First-principles data

When tetragonal Ruddlesden-Popper Sr3Hf2O7 (+1.6% (001) biaxial strain, out-of-plane dimension fixed) is calculated with GGA-PBE, the computed minimum vertical band gap is 3.751 eV. When RbMg2AsSe in #119 (ε_biax = -1% in the (001) plane) is calculated with GGA-PBEsol, the computed minimum vertical band gap is 0.751 eV. When Sr2OI2 in Ibam (-0.5% biaxial strain in the (100) plane) is calculated with HSE06@PBE, the computed minimum vertical band gap is 4.415 eV. We ran GLLB-SC on rhombohedral BiAlO3 (-1.2% uniaxial strain parallel to [0001]) and found that its computed minimum vertical band gap is 5.049 eV. We ran PBE+D3 on CdSn3O4 in P4mm and found that its computed minimum vertical band gap is 1.228 eV. We ran GGA-PBEsol on tetragonal SrC2 in I4/mmm (+1.5% uniaxial strain along [110]) and found that its computed minimum vertical band gap is 2.221 eV. When BaSrTi2O6 (BST50) in #123 (-1.2% uniaxial strain parallel to [100]) is calculated with HSE06, the computed minimum vertical band gap is 3.274 eV. Measurements on BaSrTi2O6 (alloy, Pm-3m) find a smallest direct gap of 3.96 eV (film, optical transmittance). When Ca3CdF8 in Cmmm (on the lattice of Ca3MgF8) is calculated with GGA-PBE, the computed minimum vertical band gap is 5.439 eV. When ordered Ge0.25Si0.75 in #160 is calculated with HSE06, the computed minimum vertical band gap is 1.737 eV. When HfSnSi2O8 in #71 is calculated with HSE06@PBE, the computed minimum vertical band gap is 4.452 eV. When Ti2PdPtGeSi in #25 is calculated with PBE0, the computed minimum vertical band gap is 2.002 eV. We ran GGA-PBE on InAlAsSb in #25 (ε_biax = -3% in the (100) plane) and found that its computed minimum vertical band gap is 0.157 eV.